Calculated properties

With HSE06, we obtain for MgS3Te2Zn4 [Imm2, no. 44] (uniaxial strain ε = +1% along [100]) a theoretical Eg^dir of 2.156 eV. Calculations on Al3AsGa2P4 [Imm2, no. 44] (under 2 GPa) with PET-OMAD-S (machine-learned potential) yield a V/N of 20 Å3/atom. With evGW0@r2SCAN, we obtain for O6PbSb2 [C2/m, no. 12] (same cell size and shape as PbV2O6) a theoretical Eg^dir of 2.729 eV. Calculations on LaNiO3 [Imma, no. 74] with HSE06 yield a V/N of 11 Å3/atom. In the lab, LaNiO3 (R-3c) shows a volume of 11.25 Å³/atom (diffraction). With r²SCAN, we obtain for Pb3Sn2S2Se3 [R3m] (remark: doubtful: the gap is so narrow that the bands may be inverted) a directional harmonic mean hole mass ⟨1/mh*⟩⁻¹ of 0.084 mₑ. With r²SCAN, we obtain for LuCo2Ge2 [I4/mmm] (+3% uniaxial strain along [001]) a density of states within about 0.2 eV of the Fermi energy of 0.391 states/eV per atom, an E_strain of 7.053 meV/atom and a uniaxial tensile stress (negative in compression) of 5.177 GPa. With PBEsol, we obtain for ordered Cd0.25Zn0.75Te [R3m, no. 160] a V/N of 29 Å3/atom. With HSE06, we obtain for GeMoY [P4/nmm, no. 129] (same cell size and shape as YTaGe) a density of states within about 0.2 eV of the Fermi energy of 0.527 states/eV per atom, an electron spin polarization in an energy window around EF of -35.35 % and a largest local spin magnetic moment μ_spin of 0.216 Bohr magnetons. Calculations on AgOP2Sc2 [C2/m, no. 12] with PBEsol yield an elastic Debye temperature θD of 396.4 K. With PBEsol+DMFT, we obtain for MoSi2 [P6222] (on the lattice of CrSi2) a largest lasting magnetic moment of any d shell in the paramagnetic regime of 0.000 Bohr magnetons and a largest instantaneous d-shell magnetic moment of 1.636 Bohr magnetons. Calculations on YAgSn2S4 [P2/m] (+2% uniaxial strain along [001], other dimensions held) with DD-r2SCANH yield a theoretical Eg^dir of 1.534 eV. With PET-OMAD-S+D3(BJ) (machine-learned potential), we obtain for GaS2Sb3Se2Te2 [Cm, no. 8] a polycrystalline shear modulus in the Voigt-Reuss-Hill approximation of 19.82 GPa, a VRH Young's modulus of 50.53 GPa, a highest phonon frequency at q = 0 for the cell used in the calculation of 265.4 cm-1 and a Poisson's ratio from the Hill-averaged bulk and shear moduli of 0.275.